First-principles data

DFT-PBEsol run on BeZnSn2As4 in I-42m finished: threshold energy for strong absorption (10 per micrometer) = 1.461 eV, spectral reflectance at 589 nm = 41.23 %, n at 589 nm = 4.018, extinction coefficient k at 589 nm = 1.472, n at 193 nm = 1.042, extinction coefficient k at 193 nm = 2.371
DFT-HSE06 run on Ti3WN6 in Cmc2_1 finished: calculated minimum direct band gap = 2.144 eV
DFT-r2SCAN run on NbW4PtAl2 in Pm finished: calculated band-gap energy = 0.0 eV
DFT-PBEsol run on CaRuIn in Pnma finished: Debye temperature ΘD from the average sound velocity = 240.9 K
DFT-HSE06 run on V2In in Cmcm (remark: doubtful: it includes the strain energy of another functional's geometry) finished: formation enthalpy = 0.1 eV per atom
DFT-r2SCAN run on Sc2AgMg in Cmcm finished: ρ = 4.317 g/cc, average distance from each atom to its closest neighbor = 2.940 angstrom, cell length a = 6.968 angstrom, cell length b = 10.04 angstrom, unit cell dimension c = 4.882 angstrom, mean distance d_avg of the 14 nearest atoms from the Mg site = 3.218 angstrom
DFT-r2SCAN run on Si-III, under uniaxial strain of +2.4% in the [001] direction finished: volume per atom = 19 Å³/atom; vs measured: unstrained Si (Ia-3): volume 18.26 Å³/atom (diffraction)
DFT-HSE06 run on ZrNbN in P4/nmm finished: volume per atom = 14 Å³/atom
DFT-PBEsol run on CuBS2 in P2_1, under uniaxial strain of +0.75% in the [001] direction finished: me* = 0.76 mₑ
SCAN run on TaVO4 in Pmn2_1, at the lattice parameters of TaNbO4 finished: density of states within about 0.4 eV of the Fermi energy = 0.256 states/eV per atom, electron spin polarization in an energy window around EF = 75.85 %, max. atomic spin moment ms = 1.934 μ_B
r2SCAN+D3(BJ) run on AgGaSe2 in Ibam finished: formation enthalpy = -0.4 eV per atom; vs measured: AgGaSe2 (I-42d): formation enthalpy -239.4 kJ/mol (298 K, EMF)
SevenNet-l3i5 (machine-learned potential) run on RbKAuP in P2_1/m finished: bulk modulus K = 17 GPa
MACE-MPA-0 (machine-learned potential) run on K2H4FeS2O10 in P-1 finished: volume per atom = 13 Å³/atom
MS-B86bl run on Al4N2AsSb in P-4m2 finished: density of states within about 0.2 eV of the Fermi energy = 0.223 states/eV per atom
DFT-r2SCAN run on Al2Ge2TeSe in P2/m, on the lattice of Al2Si2TeSe finished: calculated minimum direct band gap = 1.130 eV
DFT-PBEsol run on Mg2RhCuO6 in R3 finished: density of states within about 0.2 eV of the Fermi energy = 0.628 states/eV per atom
DFT-r2SCAN run on Fe7Pt in I4/mmm finished: aggregate shear-wave velocity VS = 2.843 km s⁻¹, Debye temperature ΘD from the average sound velocity = 410.5 K
DFT-HSE06 run on Ta8N in P4_2/mnm finished: calculated band-gap energy = 0.0 eV
DFT-PBEsol run on ZrNi2Si2 in I4/mmm finished: bulk modulus K = 185 GPa
DFT-r2SCAN run on MgScAlTe4 in I-4, under uniaxial strain of +1% in the [110] direction finished: strain energy = 0.381 meV/atom, uniaxial stress (+ tensile, − compressive) = 0.360 GPa
DFT-r2SCAN run on Y2Ru3RhB4C2 in C222 finished: formation enthalpy = -0.5 eV per atom
PBEsol+DMFT run on PtNi3Si2 in P-6m2 finished: largest long-lived d-shell local moment in the paramagnetic state = 0.091 μ_B, largest instantaneous d-shell moment m_inst = 0.991 μ_B, quasiparticle mass enhancement 1/Z = 1.315
TPSS run on AuZn5 in Amm2 (remark: doubtful: it includes the strain energy of another functional's geometry) finished: total energy with respect to the Cmmm structure = -14.68 meV/atom
r2SCAN-L run on Hf2TaW6 in C2/m finished: density of states within about 0.2 eV of the Fermi energy = 0.765 states/eV per atom
DFT-HSE06 run on Ag3TaSSe3 in R3m, (11-20) in-plane biaxial strain of -2% finished: calculated band-gap energy = 2.5 eV
DFT-r2SCAN run on PbHg3Te4 in I-42m (remark: doubtful) finished: average high-frequency dielectric constant = 11.12, direction-averaged n(0) = 3.334
DFT-PBEsol run on FeCo3Ni4 in Immm, -0.8% biaxial strain in the (100) plane finished: volume per atom = 10 Å³/atom
vdW-DF run on LiCa2AgCl6 in R3, under 2 GPa pressure finished: me* = 0.57 mₑ
DFT-PBEsol run on Ru2Rh4Ni5 in P-1 finished: density of states within about 0.4 eV of the Fermi energy = 1.474 states/eV per atom
vdW-DF2 run on RhMnNi2Se8 in C2/m, under 1 GPa pressure (remark: not the ground state) finished: density of states within about 0.4 eV of the Fermi energy = 0.467 states/eV per atom, electron spin polarization in an energy window around EF = -13.43 %, max. atomic spin moment ms = 2.638 μ_B
RPA@r2SCAN run on CaScPd2As2 in P-3m1 (remark: doubtful: it includes the strain energy of another functional's geometry) finished: formation enthalpy = -1.0 eV per atom
DFT-r2SCAN run on Ir3Ge in Fm-3m finished: formation enthalpy = 0.4 eV per atom